Calculated properties

We ran r2SCAN meta-GGA on rhombohedral perovskite AlPrO₃ and found that its electronic permittivity is 4.30.

We ran DFT (PBEsol) on NaCl-type SrS and found that its electronic permittivity is 4.85. In experiments on SrS (Fm-3m), the electronic permittivity is 4.36 (rock-salt).

We ran HSE06 hybrid DFT on CoTa2O6 (P42/mnm) (on the r2SCAN+D3 structure) (remark: on the structure from r²SCAN+D3) and found that its electronic permittivity is 4.81.

We ran RPBE on ZnSe and found that its electronic permittivity is 7.20. When it is measured, the electronic permittivity is 6.1 (300 K).

When CdO (Fm-3m) is calculated with r2SCAN0, the electronic permittivity is 4.71. In experiments on CdO (Fm-3m), the electronic permittivity is 6.2 (rock salt).

We ran r2SCAN meta-GGA on B2 CsCl and found that its electronic permittivity is 2.70. Measurements on it find an electronic permittivity of 2.62.

We ran DFT-LDA on brucite MgO₂H₂ (P-3m1) and found that its electronic permittivity is 2.78. As measured, it has an electronic permittivity of 2.5 (brucite, single crystal, along c, square of measured refractive index).

When kyawthuite (BiSbO₄) (C2/c) is calculated with RPBE, the electronic permittivity is 5.51.

When rocksalt LiCl is calculated with revPBE+D3, the electronic permittivity is 3.02. Experimentally, it has an electronic permittivity of 2.7 (rocksalt, long-wavelength electronic).

We ran PBE0 on cristobalite-type BPO4 (I-4) and found that its electronic permittivity is 2.45. In the lab, BPO4 (I-4) shows an electronic permittivity of 2.7 (tetragonal I-4, single crystal, in the basal plane, 300 K, FTIR reflectivity).

We ran DFT-LDA on TlCl (Pm-3m) and found that its electronic permittivity is 6.35. In the lab, it shows an electronic permittivity of 5.1 (CsCl type, infrared reflectivity oscillator fit).

We ran revPBE on BN (F-43m) and found that its electronic permittivity is 4.63. Experimentally, it has an electronic permittivity of 4.46.